Computed values

formula & space group & system & method & remark & result & lab value \\
\hline
KPd3B & P6/mmm, hexagonal & - & DFT (r2SCAN) & - & heat of formation -0.2 eV/atom & - \\
LiTlCdO3 & C2/m, monoclinic & - & r2SCAN, of the electrons alone & - & index of refraction (n) 2.330; birefringence Δn 0.143 & - \\
LiN3 & C2/m & - & DD-r2SCANH & - & theoretical band-gap energy 6.8 eV & - \\
La3Lu & I4/mmm, tetragonal & - & DFT (r2SCAN) & - & density 7.01 g/cm³; cohesive energy per atom 3.99 eV/atom; total DOS at the Fermi energy 1.41 per eV per atom & - \\
1T-tantalum diselenide & - & - & optB86b-vdW & - & heat of formation -0.8 eV/atom & - \\
Ba3Au2Sc2O5 & I4/mmm, tetragonal & - & DFT (r2SCAN) & - & net magnetization 0.0 μ_B/atom & - \\
CsPb2Ta3O10 & P4/mmm, tetragonal & - & hybrid DFT (HSE06) & - & net magnetization 0.0 μ_B/atom & - \\
KBiP2S6 & P2_1, monoclinic & - & r2SCAN+rVV10 & - & net magnetization 0.0 μ_B/atom & - \\
lithium thulium oxide & I4_1/amd, tetragonal & - & DFT (r2SCAN) & without LO-TO splitting & ω_max(Γ) 526 cm^-1 & - \\
CeMgNi3Cu & R3m & - & DFT (r2SCAN) & the magnetic order is undecided & maximum on-site magnetic moment 0.23 μ_B; saturation magnetic polarisation J_s 0.04 T; absolute DOS spin polarization at E_F 27 %; energy advantage of parallel spin alignment over the best alternative arrangement 1.7 meV per magnetic atom & - \\
SrBi2 & Cmcm & - & r2SCAN, from the optical spectrum & - & ħω_p (Drude) 4.52 eV & - \\
K4Ge2SiTe6 & P-1, triclinic & - & DFT (r2SCAN) & - & average volume per atom 35 A^3/atom & - \\
sodium orthoniobate & C2/m, monoclinic & - & DFT (r2SCAN) & - & heat of formation -2.4 eV/atom & - \\
BaGeP2O8 & C2/m, monoclinic & temperature: 300 & Boltzmann equation in PET-MAD, on a structure that the potential relaxed and DFT didn't & - & directionally averaged lattice contribution to the thermal conductivity at 300 K (MLFF + BTE) 3.47 W/m·K; lattice thermal conductivity along the most conductive direction at 300 K from the Boltzmann transport equation with a machine-learned potential 4.82 W/m·K; lowest directional lattice thermal conductivity at 300 K from the Boltzmann transport equation with a machine-learning interatomic potential 2.43 W/m·K; ratio of κ_L along the most conductive direction to that along the least conductive at 300 K (Boltzmann transport, ML interatomic potential) 1.99; direction-averaged LTC in the isotopically pure limit at 300 K (MLP-based phonon BTE) 3.49 W/m·K; phonon ⟨Γ/ω⟩ at 300 K (MLIP, BTE) 2.3 % & - \\
antifluorite sodium selenide & - & - & hybrid DFT (HSE06) & - & average volume per atom 26 A^3/atom & volume 26.31 Å³/atom (diffraction) \\
Mg4AlB & P6/mmm, hexagonal & - & DFT (PBE) & - & net magnetization 0.0 μ_B/atom & - \\